DFT results

crystal	space group	functional	result	lab value
Sc₅Pb₃	P6₃/mcm, no. 193	DFT-r2SCAN	atomic volume 24.3 Å3/atom	volume 23.90 Å³/atom (diffraction)
EuIr2Si2	I4/mmm	PBE0	lattice parameter a 4.096 Å; unit-cell edge length c 10.278 Å	a = 4.074, c = 10.108 Å (diffraction)
Pd₂ZrGa	Fm3̄m, no. 225	BLYP	lattice parameter a 6.569 Å	a = 6.375 Å (polycrystal, powder XRD)
Rb₂CuVS₄	Fddd, no. 70	vdW-DF3-opt2	E_f -1.10 eV per atom	-
rock-salt quicklime	Fm3̄m, no. 225	BLYP	theoretical minimum direct band gap 4.13 eV	smallest direct gap 6.88 eV (NaCl type, single crystal, 2 K, direct gap at X point)
CdI2-type iron(II) iodide	-	rev-vdW-DF2	E_f -0.08 eV per atom	formation enthalpy -27 kcal/mol (298 K)
EuGe2-type strontium digermanide	-	PBE0	atomic volume 25.3 Å3/atom	volume 25.11 Å³/atom (diffraction)
AgTe	Pnma, no. 62	DFT-PBEsol	lattice parameter a 19.543 Å; cell parameter along the b axis 8.862 Å; unit-cell edge length c 4.642 Å	a = 20.1, b = 8.882, c = 4.614 Å (diffraction, on the paper's own axes)
spinel cadmium ferrite	-	r²SCAN+D4	atomic volume 11.7 Å3/atom	-
TlBiTe2	R-3m	DFT-r2SCAN	atomic volume 35.7 Å3/atom	-
FeSi-type manganese monosilicide	-	DFT-r2SCAN	net spin moment 1.01 μB per atom	saturation moment per atom 0.2 μB (B20, spontaneous moment per Mn; helimagnetic in zero field)
zinc-blende aluminum arsenide	-	DFT-r2SCAN	G_iso 45.0 GPa; orientation-averaged Young's modulus 113 GPa; isotropic Poisson ratio ν 0.252; elastic stiffness coefficient c11 117 GPa; elastic stiffness coefficient c12 55.4 GPa; elastic stiffness coefficient c13 55.4 GPa	shear modulus 42.4 GPa, Young's modulus 116 GPa, Poisson's ratio 0.27, C11 119.9 GPa (zincblende), C12 57 GPa (zincblende, 298 K)